ordered Sb$_{2}$TeSe$_{0.25}$S$_{1.75}$ (Pm, no. 6) / LDA / electron band mass 0.24 mₑ
ZrMoIr$_{2}$Si$_{2}$ (Pmc2$_{1}$, no. 26), (010) surface, d$_{slab}$ = 7.2 Å / LDA (remark: doubtful: it includes the strain energy of another functional's geometry) / surface energy σ 2.95 J m⁻²
2H-tantalum disulphide (P6$_{3}$/mmc, no. 194) / PET-OMAD-S (machine-learned potential) (remark: doubtful: it includes the strain energy of another functional's geometry) / enthalpy of formation -1.12 eV per atom [measured: formation enthalpy = -354 kJ/mol, or -1.223 eV/atom (powder, Kubaschewski's thermochemical tables)]
hexagonal ferrous telluride, (11$\bar{2}$0) surface, d$_{slab}$ = 4.0 Å / PBEsol / mean density of states in a window of roughly ±0.4 eV centred on E$_{F}$ 1.524 states/eV per atom / spin polarisation near the Fermi level -41.26 % / maximum local spin moment 1.523 μB
TaNb$_{5}$N$_{6}$ (Pmm2, no. 25) / MACE-MPA-0 (machine-learned potential) / enthalpy of formation -1.09 eV per atom
half-Heusler NiMnSb (F$\bar{4}$3m, no. 216), (110) surface, d$_{slab}$ = 10.4 Å / PBEsol / mean density of states in a window of roughly ±0.2 eV centred on E$_{F}$ 0.370 states/eV per atom / maximum local spin moment 3.802 μB
MgZn5O6 (P31m) / PBEsol / hole effective mass (harmonic mean over directions) 0.588 mₑ / modulus of rigidity (Hill average) 40.35 GPa / isotropic Young's modulus in the Voigt–Reuss–Hill (VRH) scheme 110.6 GPa / C11 198.7 GPa / C12 120.4 GPa
Bi2Sb2Se3S3 (Cm) / PBE+D3(BJ) / cell volume per atom 25.9 Å3/atom
Si3H, sheet, with F for the outermost H / LDA / CBM depth below vacuum 6.06 eV
BeVMn (Ama2, no. 40), (010) surface, d$_{slab}$ = 7.7 Å / PBEsol (remark: doubtful) / surface energy σ 3.31 J m⁻²
orthorhombic germanium(II) sulfide (Pnma, no. 62), 2D sheet, thickness of 2 layers / HSE06@PBE / calculated minimum vertical band gap 2.144 eV [measured: bulk GeS (Pnma): smallest direct gap = 1.59 eV (single crystal, 295 K, photoreflectance)]
ordered Mg$_{0.5}$Cd$_{0.5}$S (P3m1, no. 156), neutral S$_{i}$, 36-atom simulation cell / LDA / calculated widest band gap in the vicinity of the Fermi level 1.536 eV / calculated HOMO-LUMO gap 1.536 eV